Relaxed structures from a DFT study of N on O's site in BeO (P63mc)

They can include metastable forms and reference structures, such as a clean host or a free molecule. Learned potentials proposed many of the starting structures, and made any amorphous part.

A periodic cell (Be52NO51, net moment 1 μB), relaxed in r2SCAN with forces of up to 0.35 eV/Å left:
104
Lattice="6.7271 6.991 0 -2.6908 9.3213 0 4.0363 2.3303 8.741" pbc="T T T"
Be 1.357 3.889 0.007
Be 0.005 6.212 -0.001
Be 5.381 6.202 0.008
Be -1.34 8.531 0.004
Be 4.03 8.546 0.008
Be 0.015 10.876 0.005
Be 2.695 10.873 0.001
Be 5.378 10.879 0.008
Be 1.348 13.203 0.001
Be 4.038 13.204 0.001
O 1.362 3.91 1.648
O 4.035 3.876 1.65
O 0.006 6.213 1.649
O 2.692 6.217 1.649
O 5.362 6.188 1.648
O -1.327 8.517 1.645
O 1.346 8.541 1.649
O 4.007 8.543 1.648
O 0.035 10.869 1.645
O 2.701 10.875 1.65
O 5.372 10.906 1.647
O 4.034 13.211 1.65
N 6.723 8.546 1.769
Be 2.688 3.1 2.181
Be 1.352 5.445 2.185
Be 4.029 5.425 2.184
Be 5.346 7.748 2.176
Be 0.008 7.759 2.185
Be 2.684 7.766 2.185
Be -1.306 10.074 2.159
Be 1.363 10.094 2.183
Be 4.047 10.096 2.182
Be 6.727 10.138 2.172
Be 2.693 12.428 2.183
Be 5.379 12.442 2.184
Be 4.034 14.766 2.181
O 2.693 3.104 3.836
O 1.349 5.438 3.839
O 4.035 5.431 3.839
O 0.004 7.764 3.837
O 2.689 7.765 3.838
O 5.371 7.758 3.846
O 8.083 7.761 3.837
O 1.352 10.095 3.836
O 4.04 10.097 3.834
O 6.73 10.108 3.844
O 2.693 12.426 3.837
O 5.383 12.432 3.837
O 4.037 14.757 3.834
Be 6.727 8.543 4.349
Be 1.351 3.886 4.368
Be 4.038 3.88 4.366
Be 2.692 6.214 4.37
Be 5.382 6.207 4.368
Be 1.346 8.542 4.371
Be 4.033 8.545 4.369
Be 0.007 10.874 4.365
Be 2.695 10.872 4.367
Be 5.38 10.878 4.368
Be 4.039 13.205 4.367
Be 6.73 13.204 4.371
Be 5.383 15.529 4.367
O 4.04 3.882 6.027
O 2.695 6.213 6.024
O 5.384 6.21 6.022
O 1.348 8.544 6.022
O 4.038 8.544 6.02
O 6.73 8.543 6.012
O 9.42 8.544 6.021
O 2.694 10.873 6.02
O 5.384 10.875 6.02
O 8.078 10.874 6.022
O 4.04 13.203 6.021
O 6.731 13.205 6.021
O 5.384 15.533 6.019
Be 2.69 3.102 6.544
Be 4.04 5.441 6.545
Be 5.386 7.768 6.55
Be 2.701 12.422 6.543
Be 2.694 7.768 6.556
Be 8.072 7.766 6.551
Be 1.348 10.096 6.555
Be 4.041 10.095 6.554
Be 6.729 10.094 6.55
Be 5.388 12.427 6.555
Be 8.075 12.428 6.558
Be 4.04 14.757 6.555
Be 6.73 14.758 6.556
O 4.041 5.434 8.214
O 6.73 5.434 8.205
O 2.694 7.768 8.204
O 5.385 7.766 8.2
O 8.074 7.764 8.201
O 4.041 10.095 8.202
O 6.731 10.094 8.2
O 9.423 10.096 8.215
O 2.699 12.424 8.208
O 5.388 12.424 8.203
O 8.077 12.426 8.207
O 6.73 14.757 8.206
O 8.074 17.088 8.205
Be 4.048 3.878 8.649
Be 6.729 8.543 8.739
Be 5.385 10.871 8.74

A periodic cell (Be52NO51, charge +1, net moment 2 μB), relaxed in r2SCAN with forces of up to 0.18 eV/Å left:
104
Lattice="6.7271 6.991 0 -2.6908 9.3213 0 4.0363 2.3303 8.741" pbc="T T T"
Be 2.695 10.877 -0.001
O 2.691 6.213 1.648
O 5.372 6.222 1.649
O -1.327 8.539 1.648
O 1.339 8.542 1.649
O 3.993 8.546 1.65
O 1.342 3.873 1.653
O 4.036 3.885 1.653
O 0.003 6.207 1.653
O 0.049 10.873 1.65
O 2.709 10.88 1.654
O 5.387 10.877 1.653
O 4.035 13.221 1.653
N 6.743 8.42 1.751
Be 2.707 3.099 2.19
Be 4.02 5.422 2.19
Be 1.357 5.462 2.19
Be 5.231 7.739 2.217
Be 0.016 7.755 2.194
Be 2.661 7.767 2.189
Be -1.197 10.058 2.211
Be 1.382 10.095 2.185
Be 4.029 10.099 2.191
Be 2.696 12.432 2.184
Be 5.369 12.462 2.189
Be 4.039 14.773 2.19
Be 6.721 10.312 2.265
O 2.699 3.106 3.837
O 1.347 5.432 3.833
O 4.038 5.435 3.837
O 0.005 7.763 3.839
O 2.691 7.764 3.838
O 5.366 7.765 3.839
O 8.095 7.762 3.844
O 1.355 10.094 3.835
O 4.035 10.097 3.836
O 6.73 10.1 3.833
O 2.693 12.429 3.837
O 5.385 12.425 3.833
O 4.039 14.757 3.835
Be 1.369 3.89 4.38
Be 4.044 3.882 4.366
Be 2.692 6.216 4.371
Be 5.387 6.202 4.371
Be 1.348 8.542 4.377
Be 6.731 8.53 4.368
Be 4.021 8.552 4.388
Be 0.022 10.876 4.379
Be 2.692 10.874 4.37
Be 5.36 10.88 4.386
Be 4.04 13.204 4.368
Be 6.73 13.203 4.378
Be 5.386 15.52 4.377
O 4.041 3.882 6.034
O 2.692 6.214 6.021
O 5.386 6.213 6.019
O 1.347 8.544 6.024
O 4.038 8.542 6.027
O 6.73 8.541 6.005
O 9.419 8.539 6.022
O 2.695 10.869 6.02
O 5.385 10.871 6.02
O 8.07 10.871 6.018
O 4.044 13.206 6.018
O 6.73 13.203 6.023
O 5.385 15.533 6.02
Be 2.676 3.093 6.516
Be 4.039 5.454 6.517
Be 2.717 12.414 6.514
Be 2.69 7.769 6.557
Be 5.386 7.768 6.554
Be 8.071 7.761 6.555
Be 1.349 10.092 6.556
Be 4.04 10.094 6.559
Be 6.724 10.09 6.556
Be 5.389 12.425 6.556
Be 8.071 12.429 6.553
Be 4.044 14.758 6.554
Be 6.731 14.757 6.558
O 4.038 5.426 8.209
O 6.731 5.434 8.208
O 2.693 7.76 8.21
O 5.383 7.757 8.208
O 8.078 7.768 8.206
O 4.036 10.092 8.209
O 6.729 10.094 8.203
O 9.415 10.097 8.197
O 2.699 12.426 8.197
O 5.388 12.426 8.205
O 8.076 12.425 8.205
O 6.729 14.757 8.208
O 8.075 17.088 8.209
Be 4.038 3.871 8.446
Be 5.395 6.211 8.732
Be 4.038 8.539 8.737
Be 6.729 8.541 8.732
Be 9.419 8.534 8.735
Be 2.695 10.86 8.736
Be 5.382 10.872 8.735
Be 8.055 10.881 8.737
Be 4.06 13.209 8.738
Be 9.408 13.205 8.734
Be 5.388 15.536 8.738
Be 8.072 15.533 8.739

A periodic cell (Be52NO51, charge +2, net moment 1 μB), relaxed in r2SCAN with forces of up to 0.11 eV/Å left:
104
Lattice="6.7271 6.991 0 -2.6908 9.3213 0 4.0363 2.3303 8.741" pbc="T T T"
Be 1.361 3.876 0.012
Be 0.015 6.185 0.01
Be 2.701 6.211 0.007
Be 5.388 6.208 0.008
Be 4.051 8.546 0.021
Be 2.726 10.87 0.003
Be 5.389 10.865 0.022
Be -1.138 9.986 1.417
O -1.294 8.432 1.562
O 1.371 8.535 1.641
O 0.131 10.89 1.565
O 1.35 3.834 1.671
O 4.054 3.893 1.651
O 0.022 6.181 1.659
O 2.712 6.203 1.66
O 5.415 6.24 1.666
O 4.095 8.537 1.678
O 5.418 10.836 1.68
O 2.732 10.866 1.658
O 4.037 13.192 1.65
Be 2.722 3.103 2.172
Be 1.366 5.437 2.195
Be 4.043 5.43 2.199
Be 0.038 7.732 2.167
Be 2.699 7.757 2.191
Be 1.399 10.081 2.168
Be 4.054 10.092 2.213
Be 2.7 12.421 2.185
Be 5.386 12.432 2.19
Be 4.051 14.742 2.168
Be 5.31 7.716 2.337
Be 6.738 10.225 2.331
N 7.15 8.277 2.364
O 7.755 7.948 3.615
O 2.684 3.128 3.84
O 1.339 5.448 3.839
O -0.034 7.792 3.816
O 2.651 7.778 3.837
O 1.308 10.108 3.823
O 5.36 12.453 3.842
O 4.009 14.764 3.825
O 4.026 5.435 3.861
O 5.276 7.773 3.932
O 4.013 10.107 3.863
O 6.676 10.181 3.922
O 2.671 12.432 3.86
Be 0.073 10.96 4.346
Be 1.329 3.923 4.405
Be 4.036 3.902 4.366
Be 2.672 6.23 4.373
Be 5.352 6.218 4.402
Be 1.316 8.546 4.366
Be 3.955 8.555 4.418
Be 2.679 10.875 4.368
Be 5.331 10.927 4.412
Be 4.021 13.206 4.363
Be 6.721 13.207 4.37
Be 5.34 15.414 4.358
Be 6.541 8.648 4.471
O 2.685 6.222 6.023
O 5.376 6.218 6.033
O 1.329 8.547 6.011
O 9.377 8.538 5.956
O 6.699 8.562 6.05
O 2.676 10.876 6.035
O 5.364 10.887 6.042
O 8.067 10.887 6.035
O 4.035 13.213 6.034
O 6.728 13.216 6.013
O 5.366 15.562 5.963
O 4.045 3.874 6.131
O 4.009 8.546 6.052
Be 4.028 5.508 6.532
Be 1.319 10.079 6.535
Be 9.351 10.067 6.521
Be 2.745 12.398 6.482
Be 4.031 14.782 6.545
Be 6.724 14.763 6.547
Be 2.671 7.772 6.573
Be 5.359 7.771 6.587
Be 8.046 7.772 6.552
Be 4.042 10.085 6.561
Be 6.715 10.12 6.585
Be 5.405 12.431 6.55
Be 8.072 12.443 6.569
Be 4.029 3.885 8.173
O 4.048 5.433 8.208
O 6.749 5.46 8.184
O 5.39 7.749 8.226
O 2.692 7.753 8.224
O 8.087 7.775 8.198
O 4.061 10.069 8.19
O 6.749 10.097 8.223
O 9.425 10.082 8.192
O 5.423 12.42 8.184
O 8.098 12.421 8.219
O 6.724 14.751 8.197
O 8.056 17.068 8.178
O 2.707 12.423 8.36
Be 2.697 10.722 8.674
Be 5.405 10.862 8.733
Be 4.181 13.276 8.674
Be 8.065 15.507 8.739
Be 5.406 15.555 8.738
